DFT results

Within r2SCAN, NaV3O7 in No. 62 is found to have a V/N of 12.5 Å³/atom.
Within OFR2, A15 Ti3Pd is found to have a V/N of 15.8 Å³/atom.
Within PBEsol, Gd2Fe2I in No. 194 is found to have a V/N of 22.4 Å³/atom.
CsTa(PO4)2 in No. 12 was studied in r2SCAN+rVV10, where its V/N equals 16.3 Å³/atom.
Y3Co8Sn4 in No. 186 was studied in r2SCAN, where its V/N equals 17.1 Å³/atom.
Within r2SCAN+rVV10, RbZnCl3 in Cmc21 is found to have a V/N of 27.4 Å³/atom.
Cd3In2Se6 in No. 146 was studied in r2SCAN+rVV10, where its V/N equals 28.8 Å³/atom.
Within r2SCAN, SrCa3O4 in R-3m is found to have a V/N of 14.6 Å³/atom.
V3CP in No. 63 was studied in PBEsol, where its V/N equals 11.0 Å³/atom.
AsTe5 in P-3m1 was studied in r2SCAN+rVV10, where its V/N equals 29.7 Å³/atom.
TlSrF5 in No. 15 was studied in r2SCAN, where its V/N equals 13.4 Å³/atom.
NaAlO2 in No. 227 was studied in r2SCAN, where its V/N equals 15.6 Å³/atom.
Within r2SCAN, KNaS in No. 62 is found to have a V/N of 24.9 Å³/atom.
Sr4NiTaO8 in No. 65 was studied in r2SCAN+U, where its V/N equals 13.8 Å³/atom.
Within r2SCAN+rVV10, Pb7Bi4Se13 in No. 12 is found to have a V/N of 29.1 Å³/atom. As measured, it has a volume of 28.43 Å³/atom (100 K, diffraction).
Sr3Ta2O8 in No. 12 (no spin) was studied in HSE06, where its V/N equals 16.0 Å³/atom.